DFT results

Calculations on CuSr₂F₆ [Cmce, no. 64] with r²SCAN+U yield a volume of 13.3 Å³/atom. Experimentally, CuSr2F6 (Cmce) has a volume of 14.88 Å³/atom (diffraction).
With r2SCAN, we obtain for TaSc₃N₄ [Pm3̄m, no. 221] a volume of 11.0 Å³/atom.
Calculations on V₂La₅O₁₂ [C2, no. 5] with r²SCAN+U yield a volume of 15.1 Å³/atom.
With r2SCAN, we obtain for C15 Os₂La [Fd3̄m, no. 227] a volume of 19.2 Å³/atom. Experiment gives it a volume of 19.29 Å³/atom (diffraction).
With r2SCAN, we obtain for La3BeSi3 [Imm2] a volume of 23.6 Å³/atom.
Calculations on beta-Mg₂₄Y₅ with r2SCAN yield a volume of 24.6 Å³/atom.
Calculations on 2H-MoSe2 [P63/mmc] with r²SCAN+rVV10 yield a volume of 20.9 Å³/atom.
With r²SCAN+rVV10, we obtain for Ga₂Mo [Fddd, no. 70] a volume of 15.0 Å³/atom.
Calculations on Ga₅CoLu [P4/mmm, no. 123] with r2SCAN yield a volume of 16.4 Å³/atom.
Calculations on thortveitite (Sc2Si2O7) [C2/m] with r2SCAN yield a volume of 11.5 Å³/atom. Experimentally, it has a volume of 11.47 Å³/atom (diffraction).
Calculations on HfSe₂S [P2₁/m, no. 11] with r²SCAN+rVV10 yield a volume of 22.3 Å³/atom.
With r2SCAN, we obtain for chalcopyrite BeSnAs2 [I-42d] a volume of 22.3 Å³/atom.
Calculations on half-Heusler SnPdZr with r2SCAN yield a volume of 21.4 Å³/atom. Measurements on it find a volume of 21.05 Å³/atom (diffraction).
With r²SCAN+rVV10, we obtain for ordered Sb₂Se₁.₅S₁.₅ [Pmc2₁, no. 26] a volume of 26.8 Å³/atom.
Calculations on Ti2VO5 [C2/c] with r²SCAN+U yield a volume of 10.7 Å³/atom.
With r²SCAN+U, we obtain for Cr₂SrO₇ [P4₂/nmc, no. 137] a volume of 14.9 Å³/atom. As measured, Cr2SrO7 (P42/nmc) has a volume of 14.85 Å³/atom (diffraction).
With r²SCAN+rVV10, we obtain for NaK₂Sb [Cmcm, no. 63] a volume of 38.6 Å³/atom.
Calculations on Ti₂CN [P4/mmm, no. 123] with r2SCAN yield a volume of 9.8 Å³/atom.
Calculations on D0a AlCu₃ with r2SCAN yield a volume of 12.0 Å³/atom.
With r²SCAN+rVV10, we obtain for Zr₄AsTe₅ [C2/m, no. 12] a volume of 27.2 Å³/atom.
With r2SCAN, we obtain for Ca4YO(BO3)3 [Cm] a volume of 12.4 Å³/atom.
Calculations on Mn₃KO₆ [C2/m, no. 12] with r²SCAN+U yield a volume of 14.2 Å³/atom.
Calculations on CoMn₂Si [I4̄m2, no. 119] with r2SCAN yield a volume of 11.6 Å³/atom.
With r2SCAN, we obtain for AlCdLa [C2/m, no. 12] a volume of 25.8 Å³/atom.